First-principles data

At the DFT-PBEsol level, Ru$_{2}$CoNi [P2/m] (lattice fixed to that of Fe$_{2}$CoNi) shows an average nearest-neighbor distance of 2.463 Å and a mean distance between the ruthenium site and the 12 closest atoms of 2.478 Å. According to PBE+D3(BJ), TaAlF$_{5}$ [Immm] ((001)-plane biaxial strain: +4.5%, cell clamped out of plane) has an average nearest-neighbor distance of 1.857 Å, a minimum first-shell distance around Al of 1.771 Å and a largest Al–ligand distance in the first coordination shell of 1.897 Å. According to DFT-PBE, SnGeSeTe [R3m] (under +2.25% shear between [0001] and [1$\bar{1}$00]) has an average nearest-neighbor distance of 2.862 Å, a minimum first-shell distance around Te of 2.864 Å and a largest Te–ligand distance in the first coordination shell of 2.892 Å. Experimentally, HgSe (F-43m) has a = 6.086 Å. At the DFT-PBEsol level, zinc blende HgSe shows an average nearest-neighbor distance of 2.660 Å, a lattice constant a of 6.143 Å and a mean distance between the selenium site and the 4 closest atoms of 2.660 Å. At the DFT-r2SCAN level, Ta$_{2}$W$_{2}$CN [P2/m] (+1.5% [100] uniaxial strain, lateral dimensions fixed) shows an average nearest-neighbor distance of 2.144 Å, a minimum first-shell distance around Ta of 2.154 Å and a largest Ta–ligand distance in the first coordination shell of 2.173 Å. At the DFT-r2SCAN level, PdNiGeSi [Pm] (-3% [100] uniaxial strain, lateral dimensions fixed) shows an average nearest-neighbor distance of 2.346 Å, a minimum first-shell distance around Pd of 2.363 Å and a largest Pd–ligand distance in the first coordination shell of 2.952 Å. At the DFT-PBEsol level, NiAgCu$_{4}$Al$_{2}$ [R3m] (+1.6% [11$\bar{2}$0] uniaxial strain, lateral dimensions fixed) shows an average nearest-neighbor distance of 2.482 Å, a minimum first-shell distance around Ni of 2.462 Å and a largest Ni–ligand distance in the first coordination shell of 2.953 Å. According to DFT-PBEsol, Li$_{2}$Cd$_{2}$NP [R3m] (under +1.5% shear between [0001] and [11$\bar{2}$0]) has an average nearest-neighbor distance of 2.321 Å, a minimum first-shell distance around Cd of 2.300 Å and a largest Cd–ligand distance in the first coordination shell of 2.810 Å. According to DFT-r2SCAN, ordered NbAs$_{0.375}$P$_{0.625}$ [Cm] ((001)-plane biaxial strain: +3%, cell clamped out of plane) has an average nearest-neighbor distance of 2.600 Å, a minimum first-shell distance around Nb of 2.570 Å and a largest Nb–ligand distance in the first coordination shell of 2.691 Å. According to DFT (LDA), a nanosheet of WSeTe has an average nearest-neighbor distance of 2.582 Å, a vertical height h between the lowest and highest atoms of 3.481 Å, a lattice constant a of 3.365 Å and a mean distance between the tungsten site and the 6 closest atoms of 2.610 Å. At the DFT-PBEsol level, CdGeCO [R3m] (lattice fixed to that of SnGeCO) shows an average nearest-neighbor distance of 2.021 Å and a mean distance between the cadmium site and the 4 closest atoms of 2.198 Å. According to DFT-PBEsol, a nanosheet of SnBrI has an average nearest-neighbor distance of 3.040 Å, a vertical height h between the lowest and highest atoms of 3.495 Å, a lattice constant a of 4.367 Å and a mean distance between the tin site and the 6 closest atoms of 3.070 Å. At the DFT-PBEsol level, PtCu$_{3}$Al$_{6}$ [Pm] (+2% [001] uniaxial strain, lateral dimensions fixed) shows an average nearest-neighbor distance of 2.476 Å, a minimum first-shell distance around Pt of 2.483 Å and a largest Pt–ligand distance in the first coordination shell of 2.930 Å. According to DFT-PBEsol, CoAuTe$_{4}$ [P2$_{1}$/c] (lattice fixed to that of CoCuTe$_{4}$) has an average nearest-neighbor distance of 2.512 Å and a mean distance between the gold site and the 6 closest atoms of 2.756 Å. According to DFT-PBEsol, a nanosheet of ZnO (ε$_{biax}$ = +3% in plane) has an average nearest-neighbor distance of 2.049 Å, a vertical height h between the lowest and highest atoms of 0.000 Å, a minimum first-shell distance around O of 2.049 Å and a largest O–ligand distance in the first coordination shell of 2.049 Å. According to r²SCAN+D3(BJ), CdCl$_{2}$ [R$\bar{3}$m] (under +1.5% shear between [1$\bar{1}$00] and [0001]) has an average nearest-neighbor distance of 2.639 Å, a minimum first-shell distance around Cd of 2.639 Å and a largest Cd–ligand distance in the first coordination shell of 2.643 Å.